Compound  Symmetry  Case  Theory  Remark  Result  measured
InClBr2  P1  sheet, 1 layer  r2SCAN+rVV10  -  CBM depth below vacuum 4.0 eV  -
Pt5TlAs  P4/mmm  neutral Pt vacancy (12-fold site), 28-atom cell  vdW-DF-C09  -  D(E) averaged from about 0.4 eV below to about 0.4 eV above EF 0.283 states/eV per atom  -
MgHgTeSe  Pm  -  WC  -  mean atomic volume 30 Å^3/atom  -
Ge3Se4TeY8  R-3m  S_Se (site 1 of 2), 1-in-8 replacement  r2SCAN  -  D(E) averaged from about 0.4 eV below to about 0.4 eV above EF 0.245 states/eV per atom  -
Mg2Zn4GeO8  I4/mmm  -  PBEsol  -  hole conductivity effective mass (directional harmonic mean) 0.828 m0; Hill-averaged shear modulus GH 76.27 GPa; E_VRH 197.2 GPa; maximum zone-centre phonon frequency ω_max of the modelled cell 587.1 cm⁻¹; mixing energy relative to Mg6GeO8 and Zn6GeO8 in the Fm-3m structure -5.442 meV atom⁻¹; VRH Poisson's ratio 0.293  -
BiSb2GaSe6  Cm  -  rVV10  -  hole conductivity effective mass (directional harmonic mean) 0.408 m0  -
ordered In0.125Ga0.5Al0.375P  P-4m2  neutral H_i, 32-atom host supercell  r2SCAN  -  maximum host-atom displacement 0.281 angstrom  -
ScFe4Ga  F-43m  -  BEEF-vdW  -  D(E) averaged from about 0.4 eV below to about 0.4 eV above EF 0.904 states/eV per atom; near-EF spin polarization -26.66 %; max. atomic spin moment ms 1.933 Bohr magnetons  -
SrRhGa6 intermetallic  P4/mmm  neutral V_Rh, 32-atom host supercell  LDA  -  D(E) averaged from about 0.4 eV below to about 0.4 eV above EF 0.345 states/eV per atom  -
lanthanum iridium boride (LaIr4B4)  P4_2/n  Al_B, 1-in-16 replacement  r2SCAN+SOC  doubtful: it includes the strain energy of another functional's geometry  substitutional energy 0.5 eV  -
calcium copper oxide (Ca3Cu2O5)  Immm  -  HSE06  -  D(E) averaged from about 0.4 eV below to about 0.4 eV above EF 0.153 states/eV per atom  -
CuC4N2H4Cl2  -  neutral V_Cl in a sheet, 26-atom host supercell  WC  -  computed HOMO-LUMO energy gap ΔEHL 0.160 eV  -
GeO7Sc2Si  Imma  -  WC  doubtful  electron band mass 2.81 m0  -
vanadium molybdenum oxide (VMoO5)  P4/n  -  PBEsol  -  mean atomic volume 14 Å^3/atom  volume 13.30 Å³/atom (diffraction)
Ba2Au4Ga3Sb  P-4m2  Sn substituting for Sb, 1 in 4  PBEsol  -  D(E) averaged from about 0.4 eV below to about 0.4 eV above EF 0.493 states/eV per atom  -
TaSn3S2Se6  P2/m  sheet, 2 layers  HSE06+D3(BJ)  doubtful  work function Φ 5.4 eV  -
titanium tantalum silicide (Ti5Ta5Si6)  Amm2  neutral V_Ta (next to 5 Si, 4 Ta and 6 Ti), 32-atom host supercell  r2SCAN  -  D(E) averaged from about 0.4 eV below to about 0.4 eV above EF 0.635 states/eV per atom  -
Co2CuAl3 intermetallic  P4/mmm  (101) face, thickness t = 13.4 Å  LDA  -  D(E) averaged from about 0.2 eV below to about 0.2 eV above EF 0.567 states/eV per atom  -
defect stannite Ga2Se4Zn  I-42m  neutral V_Ga, vs. pure elements, 35 atoms/cell  PET-OMat-S+D3(BJ) (machine-learned potential)  -  E_form 4.0 eV  -
vanadium palladium nickel germanide (VPd2NiGe2)  P-4m2  (001) face, thickness t = 19.9 Å  r2SCAN  doubtful  work function Φ 4.6 eV  -
half-Heusler GePtTi  F-43m  Ta_Ge, 1-in-8 replacement  AM05  doubtful: it includes the strain energy of another functional's geometry  substitutional energy 3.6 eV  -
Hf2Sn  I4/mcm  (101) surface, 12.9 Å film  HLE17  -  work function Φ 4.1 eV  -
B2CrGaO6  R-3  Si_B, 1-in-8 replacement  HSE06  -  computed HOMO-LUMO energy gap ΔEHL 0.829 eV; net spin magnetic moment per cell 13 Bohr magnetons; max. atomic spin moment ms 3.641 Bohr magnetons  -
CoNi3Cu3  Cm  -  r2SCAN  -  computed bandgap energy 0.0 eV  -